DFT results

[DFT (r2SCAN)] MgPtO3 [C2/m]: r2SCAN-BTE phonon thermal conductivity at 300 K, maximised over all directions = 29.03 W/mK
[DFT (r2SCAN)] Li₃Zr₃Se₄S₂ [Fddd]: net magnetization = 0.00 μB per atom
[Boltzmann equation in PET-OMat, on a structure that the potential relaxed and DFT didn't] MnGeB2O6 [P-31c], temperature: 300: direction-averaged lattice thermal conductivity at 300 K from the phonon BTE with a machine-learning interatomic potential = 8.22 W/mK, highest principal lattice thermal conductivity at 300 K from the Peierls–Boltzmann equation with a machine-learned force field = 9.30 W/mK, phonon thermal conductivity κph in the direction where it is lowest, from the Boltzmann equation with an ML potential at 300 K = 6.06 W/mK, MLIP-based Boltzmann-transport lattice thermal conductivity anisotropy (highest/lowest direction) at 300 K = 1.54, directionally averaged lattice thermal conductivity κL of the isotopically pure crystal at 300 K from the phonon BTE with an ML potential = 8.34 W/mK, phonon ⟨Γ/ω⟩ at 300 K (MLIP, BTE) = 1.33 %
[DFT (r2SCAN)] ZnAlB₆ [Cmce]: atomic volume = 9.4 Å³/atom
[HSE06, with a core hole] La₅W₂O₁₂ [C2/m]: spread of O 1s binding energies across sites (HSE06) = 1.46 eV
[DFT (r2SCAN)] Na₂PtAl₃O₆ [R3̄m]: ρ_calc = 5.96 g/cm^3, energy above the convex hull of competing phases = 27 meV per atom, atomisation energy per atom = 5.56 eV/atom, electronic density of states at the Fermi level N(EF) = 0.04 per eV per atom
[DFT (r2SCAN)] Sr₂HfTa₃O₇(001) surface [I4mm]: specific surface energy = 0.91 J/m^2
[r2SCAN+rVV10] CdZnAs4 [F222], (131) surface (remark: may be polar): specific surface energy = 0.69 J/m^2
[DFT (r2SCAN)] ilmenite-type LiNbO3 [R-3]: net magnetization = 0.00 μB per atom
[r2SCAN+rVV10] GaI [Cmcm]: net magnetization = 0.00 μB per atom
[hybrid DFT (HSE06)] LaWB₄ [Pbam]: calculated lowest direct bandgap = 0.22 eV
[DFT (r2SCAN)] Pd₅B [P2₁/c]: ρ_calc = 10.86 g/cm^3, energy above the convex hull of competing phases = -3 meV per atom, atomisation energy per atom = 4.68 eV/atom, electronic density of states at the Fermi level N(EF) = 0.31 per eV per atom
[r2SCAN+U] BaV₂O₆ [C2]: atomic volume = 19.5 Å³/atom
[r2SCAN+rVV10] Cs3BiTe3 [Pnma]: shear modulus μ = 4 GPa, Young's modulus = 11 GPa
[r2SCAN+rVV10] Li₂Zr₂N₃ [R3̄m]: energy width ΔE of the transparent range above the lowest plasmon resonance = 0.20 eV, hyperbolic bandwidth = 1.13 eV, CIELAB chroma = 19, L* colour parameter = 68, a* value = -6, colour coordinate b* = 18
[r2SCAN+rVV10] LiGaGe₂Si₅As₂(112̄0) surface [P3m1]: work function φ = 4.96 eV
[DFT (r2SCAN)] Li₂Al₂GeP₄ [I222]: calculated lowest direct bandgap = 1.77 eV
[r2SCAN+U] Mn₄Ti₃Ge₅O₂₀ [P1̄]: shear modulus μ = 62 GPa, Young's modulus = 162 GPa
[DFT (r2SCAN)] Pd₄ZnAl₃ [R3]: shear modulus μ = 47 GPa, Young's modulus = 128 GPa
[hybrid DFT (HSE06)] Zr₄TeS₁₁ [Pm], carriers: holes: smallest principal hole effective mass (HSE06) = 0.19 mₑ, largest principal hole effective mass (HSE06) = 13.59 mₑ, assured hole density-of-states effective mass (HSE06) = 1.48 mₑ, HSE06 hole complexity factor = 4.6, assured hole complexity factor calculated with the HSE06 hybrid functional = 4.6, minimum vertical separation between the two highest valence bands near the VBM (HSE06) = 0.79 eV
[hybrid DFT (HSE06)] K2PdC2 [P-3m1]: calculated lowest direct bandgap = 2.29 eV [expt.: smallest direct gap = 2.55 eV (powder, diffuse reflectance)]
[DFT (r2SCAN)] Ca₆Al₄Sb₇As [Pm]: ΔEf = -0.89 eV/atom
[DFT (r2SCAN)] LaGa2AlN4 [P3121], (11-20) surface (remark: may be polar): specific surface energy = 1.89 J/m^2
[DFT (r2SCAN)] MgZn2-type ThTc₂, nonmagnetic calculation: bulk elastic modulus = 171 GPa